Within PBE, C1 N4 Ta2 V3 (P3m1, No. 156) (under biaxial strain of -1.2% in the (10-10) plane) is found to have a mean atomic volume of 9.6 Å3/atom.
Within PBEsol, bismuth zirconium tungsten oxide (Bi2ZrWO8) (C2, No. 5) (under biaxial strain of +2.4% in the (010) plane) is found to have a mean atomic volume of 13.6 Å3/atom.
Within SevenNet-l3i5 (machine-learned potential), Ge2 Ni3 Pt1 Si2 (Pm, No. 6) is found to have a mean atomic volume of 13.7 Å3/atom.
Within TPSS, gadolinium metaborate (GdB3O6) (C2/c, No. 15) is found to have a mean atomic volume of 9.9 Å3/atom. Experimentally, GdB3O6 (C2/c) has a volume of 9.81 Å³/atom (diffraction).
Si1 Sn1 (Cm, No. 8) (-0.75% strain applied along the [010] axis) was studied in r2SCAN, where its mean atomic volume equals 26.7 Å3/atom.
zincblende copper monochloride was studied in PET-MAD-S 1.6+D3(BJ) (machine-learned potential), where its mean atomic volume equals 18.8 Å3/atom. In experiments on it, the volume is 19.90 Å³/atom (diffraction).
Ga3O4 (Fd-3m) was studied in PET-OMat-S (machine-learned potential), where its mean atomic volume equals 11.4 Å3/atom.
Within PET-OMat-S (machine-learned potential), rhombohedral aluminium trifluoride (under biaxial strain of +2% in the (0001) plane) is found to have a mean atomic volume of 12.0 Å3/atom. In experiments on unstrained AlF3 (R-3c), the volume is 10.92 Å³/atom (diffraction).
gallium indium nitride (Ga3InN4) (P3m1, No. 156) was studied in r²SCAN+SOC, where its mean atomic volume equals 12.4 Å3/atom.
Within rigid-ion Morse (force field), Cu2O (Pn-3m) (+0.8% biaxial strain in the (110) plane) is found to have a mean atomic volume of 13.0 Å3/atom. Experimentally, unstrained Cu2O (Pn-3m) has a volume of 12.96 Å³/atom (diffraction).
Within LDA, indium monoantimonide (InSb) (C2/m, No. 12) is found to have a mean atomic volume of 26.0 Å3/atom. Experimentally, InSb (F-43m) has a volume of 33.85 Å³/atom (diffraction).
CsCl-type LuIr (under biaxial strain of +1% in the (001) plane) was studied in PET-OMat-S (machine-learned potential), where its mean atomic volume equals 19.0 Å3/atom. Experiment gives unstrained LuIr (Pm-3m) a volume of 18.50 Å³/atom (diffraction).
intermetallic NbMoRu6 (P-6m2, No. 187) was studied in PBEsol, where its mean atomic volume equals 14.0 Å3/atom.
Pt3NiAl4 (R3) was studied in PBEsol, where its mean atomic volume equals 14.0 Å3/atom.
Within rev-vdW-DF2, orthorhombic germanium(II) selenide is found to have a mean atomic volume of 23.6 Å3/atom. In the lab, GeSe (Pnma) shows a volume of 22.57 Å³/atom (diffraction).
titanium tantalum niobium nitride (TiTaNbN3) (Imm2, No. 44) was studied in SevenNet-0 (machine-learned potential), where its mean atomic volume equals 10.5 Å3/atom.
Within SevenNet-l3i5 (machine-learned potential), Ba1 Hf1 O6 Sr1 Ti1 (F-43m, No. 216) is found to have a mean atomic volume of 13.6 Å3/atom.
cesium yttrium oxide (CsYO2) (P63/mmc, No. 194) (at a pressure of 1.5 GPa) was studied in PBEsol, where its mean atomic volume equals 17.6 Å3/atom.
bcc elemental thallium was studied in r²SCAN+rVV10, where its mean atomic volume equals 29.3 Å3/atom. Experiment gives it a volume of 29.25 Å³/atom (diffraction).
Within PET-OMAD-S (machine-learned potential), hafnium molybdenum oxide (HfMoO5) (Pmn21, No. 31) (at a pressure of 6 GPa) is found to have a mean atomic volume of 13.6 Å3/atom.
Within PBEsol, Ge1 Sc2 Te4 (I-4m2, No. 119) is found to have a mean atomic volume of 28.0 Å3/atom.
Within rev-vdW-DF2, tungsten molybdenum telluride (WMoTe4) (C2/m, No. 12) (+1.6% strain applied along the [001] axis) is found to have a mean atomic volume of 25.7 Å3/atom.
intermetallic Au4In7Bi (Amm2, No. 38) was studied in r2SCAN, where its mean atomic volume equals 24.5 Å3/atom.
O8 Si3 Sn1 (R3m, No. 160) was studied in PBEsol, where its mean atomic volume equals 19.8 Å3/atom.
indium scandium oxide (InScO3) (P63/mmc, No. 194) was studied in MACE-MPA-0+D3(BJ) (machine-learned potential), where its mean atomic volume equals 12.9 Å3/atom.
Within r2SCAN, hafnium tin oxide (HfSnO4) (Pmma, No. 51) (under biaxial strain of -3% in the (100) plane) is found to have a mean atomic volume of 19.5 Å3/atom.
rhombohedral lithium metaniobate (R3c, No. 161) (under biaxial strain of +2.4% in the (10-10) plane) was studied in PBEsol, where its mean atomic volume equals 10.9 Å3/atom. In the lab, unstrained LiNbO3 (R3c) shows a volume of 10.61 Å³/atom (293 K, diffraction).
HfZr2NbO8 (P-4m2) was studied in PBE, where its mean atomic volume equals 11.3 Å3/atom.
Within PBE, CrMn3Ge4 (R3) (-1.2% uniaxial strain along [0001]) is found to have a mean atomic volume of 13.5 Å3/atom.
titanium tungsten silicide (TiWSi4) (Amm2, No. 38) was studied in PET-OMat-S (machine-learned potential), where its mean atomic volume equals 14.2 Å3/atom.
chromium(III) tantalate (CrTaO4) (Pmn21, No. 31) was studied in PET-OMat-S (machine-learned potential), where its mean atomic volume equals 12.6 Å3/atom.
S7 Se1 W4 (P3m1, No. 156) was studied in GFN1-xTB (tight binding), where its mean atomic volume equals 17.3 Å3/atom.